Simulation summary

When NaF (Fm-3m) is measured, the band gap is 11.5 eV (approximate value). With DD-r2SCANH, we obtain for B1 sodium fluoride (geometry optimized with r2SCAN) a calculated smallest direct gap of 13.16 eV.
In experiments on Rh2La (Fd-3m), a = 7.628 Å (diffraction). With revPBE, we obtain for cubic Laves phase Rh2La an a of 7.742 Å.
In the lab, OsO2 (P42/mnm) shows a = 4.51, c = 3.19 Å (tetragonal). With BLYP, we obtain for osmium dioxide (P42/mnm, no. 136) an a of 4.567 Å and a c lattice constant of 3.237 Å.
In the lab, CaMg2 (P63/mmc) shows a volume of 28.74 Å³/atom (293 K, diffraction). Calculations on CaMg2 (P63/mmc) with AM05 yield a mean atomic volume of 27.8 Å³ per atom.
Experiment gives MgS (Fm-3m) a volume of 17.61 Å³/atom (diffraction). Calculations on B1 magnesium sulphide with LAK yield a mean atomic volume of 17.7 Å³ per atom.
As measured, BaWO4 (I41/a) has a refractive index of 1.84. Calculations on scheelite-type barium tungstate (I41/a, no. 88) with DFT-HSE06 (remark: of the electrons alone, at long wavelengths) yield a n of 1.77 and a birefringence of 0.00303.
In the lab, PbBrF (P4/nmm) shows a volume of 22.10 Å³/atom (diffraction). With optB88-vdW, we obtain for lead bromofluoride (P4/nmm, no. 129) a mean atomic volume of 22.6 Å³ per atom.
Calculations on wurtzite-derived beryllium silicon nitride with revPBE yield an incompressibility of 213 GPa.
As measured, Nb3CuO8 (P21/c) has a volume of 11.67 Å³/atom (diffraction). Calculations on Nb3CuO8 (P21/c, no. 14) with r2SCAN+D4 yield a mean atomic volume of 11.5 Å³ per atom.
Experimentally, ZrSiS (P4/nmm) has a highest zone-centre phonon of 347 cm⁻¹ (tetragonal PbFCl-type, single crystal, 300 K, Raman spectroscopy). Calculations on ZrSiS (P4/nmm) with DFT-HSE06 (remark: without LO-TO splitting) yield a highest optical phonon frequency at Γ of 345 1/cm.
Calculations on P2Se5 (P21/c) with AM05 yield an enthalpy of formation of -0.02 eV per atom.
Experiment gives KAl3S2O14H6 (R-3m) a formation enthalpy of -5170 kJ/mol (alunite, 298 K). With vdW-DF-cx, we obtain for alunite (KAl3S2O14H6) an enthalpy of formation of -1.91 eV per atom.